Simulation summary

As measured, CdCO3 (R-3c) at ambient pressure has a = 4.92, c = 16.296 Å (X-ray powder diffraction). As measured, CdCO3 (otavite, R-3c) at ambient pressure has a density of 5.024 g/cm³ (from X-ray cell). According to r2SCAN, otavite (CdCO₃) (at 4.5 GPa) has a unit-cell edge length a of 4.941 Å, a lattice parameter c of 15.77 Å, a mass per unit volume of 5.153 g/cm^3, an average nearest-neighbor distance of 1.484 Å, a d_min(Cd–first shell) of 2.272 Å and a longest Cd–neighbour distance in the first coordination sphere of 2.272 Å. According to OFR2, B₃As₂Sb (I4̄m2, no. 119) (-1% (001) biaxial strain) has a computed lowest direct bandgap of 0.970 eV. According to PBEsol, Ca₃Al₂As₄ (C2/c, no. 15) (-1.2% (010) biaxial strain) has a lowest Γ-point phonon frequency excluding acoustic modes (imaginary reported as negative) of 77.36 cm^-1. At the HISS level, NaYSSe (R3m, no. 160) shows a computed bandgap energy of 3.30 eV. At the rev-vdW-DF2 level, VZrCrRu (P4mm, no. 99) (at the lattice parameters of TaZrCrRu) shows a density of states N(E) averaged over approximately EF ± 0.2 eV of 0.792 states/eV per atom, a ⟨vF⟩ of 3.278 10⁵ m/s, a spin polarization around the Fermi energy of -37.35 % and a largest local magnetic moment (spin contribution) of 1.131 μ_B. At the r2SCAN level, InAl4P2Sb3 (R3m) (at 4 GPa) shows a volume per atom of 25.3 Å³ per atom. According to HSE06, Cu₂CaGeS₄ (I4̄2m, no. 121) has a computed lowest direct bandgap of 2.574 eV. At the r2SCAN level, ZrRhSi (Pnma, no. 62) shows an elastic Debye temperature θD of 484.0 K. According to PET-MAD-S 1.6 (machine-learned potential), AgInTe2O8 (C2/m) (+1.5% biaxial strain in the (001) plane) (remark: doubtful: it relaxed to a cell whose proportions differ from the given one's by over 8%) has a total energy per atom referenced to zero strain of 1.804 meV atom⁻¹ and an average in-plane normal stress (+ tensile, − compressive) of 1.240 GPa. According to PET-OMat-S (machine-learned potential), Sc₂InN₃ (P3̄m1, no. 164) (uniaxial strain ε = +0.5% along [0001]) has a volume per atom of 12.1 Å³ per atom. According to PET-MAD-S 1.6+D3(BJ) (machine-learned potential), AuPbAs (R3m, no. 160) has a bulk elastic modulus of 43 GPa. According to rev-vdW-DF2, Ti₄W (I4/m, no. 87) has a density of states N(E) averaged over approximately EF ± 0.2 eV of 1.611 states/eV per atom. According to r2SCAN+D3(BJ), RbCa₂Cl₅ (Immm, no. 71) (at 4.5 GPa) has a volume per atom of 23.7 Å³ per atom. At the PBEsol+DMFT level, ZrW2Mo2C5 (P3m1) (on the lattice of TaW2Mo2C5) shows a largest long-lived d-shell local moment in the paramagnetic state of 0.000 μ_B, an instantaneous d-shell moment (maximum over sites) of 1.704 μ_B and a quasiparticle mass renormalization of 1.018. At the HSE06 level, Fe₃PtNi₂ (Cmmm, no. 65) shows a lowest Γ-point phonon frequency excluding acoustic modes (imaginary reported as negative) of 109.8 cm^-1. According to r2SCAN, CoNiGeSi3 (R3m) has a density of states N(E) averaged over approximately EF ± 0.2 eV of 0.190 states/eV per atom. At the PBEsol level, AlLaZnIn₂ (I4mm, no. 107) shows a volume per atom of 22.6 Å³ per atom. In experiments on Mg0.5Zn0.5O (alloy), the band gap is 4.5 eV (film, metastable solid solution). According to HSE06, MgZnO2 (R-3m) (+5.4% shear strain between [0001] and [11-20]) has a computed bandgap energy of 4.39 eV. Experimentally, Ca2Nb2O7 (P21) has a formation enthalpy of -3346 kJ/mol, or -3.153 eV/atom (298.15 K). According to LDA, Ca₂Nb₂O₇ (C2/m, no. 12) has a ΔHf of -3.25 eV/atom. According to HSE06, Rh2Al3 (P-3m1) (on the lattice of Pt2Al3) has a lowest Γ-point phonon frequency excluding acoustic modes (imaginary reported as negative) of 154.7 cm^-1. At the PET-MAD-S 1.6 (machine-learned potential) level, Hf₂ZrRuN₄ (P6̄m2, no. 187) shows a volume per atom of 11.2 Å³ per atom. At the rVV10 level, HgCN₂ (P2₁/c, no. 14) (+3% (010) biaxial strain) (remark: without LO-TO splitting) shows a maximum zone-center phonon frequency (no LO-TO splitting) of 2035 cm^-1. At the SevenNet-l3i5 (machine-learned potential) level, Tl₂KGaF₆ (Fm3̄m, no. 225) shows a volume per atom of 18.0 Å³ per atom. At the PBEsol level, Mn₆GaSn₂Si₃ (Cmmm, no. 65) (at 4 GPa) shows a longest Mn–neighbour distance in the first coordination sphere of 2.794 Å and a volume change of -3.868 %. At the HSE06 level, Mg3BeTe4 (P-43m) shows a volume per atom of 30.6 Å³ per atom. According to PBEsol, Mo₃Rh₂Ni (P6̄m2, no. 187) has a lowest Γ-point phonon frequency excluding acoustic modes (imaginary reported as negative) of 72.00 cm^-1. At the rVV10 level, Hf₃SSe₂Te₃ (P3m1, no. 156) (under biaxial strain of -4.5% in the (0001) plane, other dimensions fixed) (remark: without LO-TO splitting) shows a maximum zone-center phonon frequency (no LO-TO splitting) of 301 cm^-1. At the PBEsol level, Ge8S3Se4Te (R3m) (remark: doubtful: it relaxed to a cell whose proportions differ from the given one's by over 8%) shows a VRH shear modulus G of 32.16 GPa, an E_VRH of 79.19 GPa, a C11 of 118.6 GPa, a C12 of 27.00 GPa and a C13 of 30.26 GPa. According to r2SCAN, TaVN₂ (Pmm2, no. 25) has a mass per unit volume of 11.10 g/cm^3, an average nearest-neighbor distance of 2.138 Å, a unit-cell edge length a of 2.776 Å, a lattice parameter b of 2.857 Å, a lattice parameter c of 4.900 Å and a ⟨dNN⟩ (V site, 6-fold coordination) of 2.133 Å. At the MACE-MPA-0 (machine-learned potential) level, BeHg₂ZnTe₄ (R3m, no. 160) (under biaxial strain of +2.4% in the (101̄0) plane, other dimensions fixed) shows a lowest Γ-point phonon frequency excluding acoustic modes (imaginary reported as negative) of 22.92 cm^-1. According to Stillinger-Weber (force field), Cd2HgZnTe4 (Amm2) has a lowest Γ-point phonon frequency excluding acoustic modes (imaginary reported as negative) of 47.35 cm^-1. According to HSE06+D3(BJ), As₂Sb₂S₃Se₃ (R3m, no. 160) has a computed lowest direct bandgap of 0.697 eV and a hole effective mass (harmonic mean over directions) of 1.029 mₑ.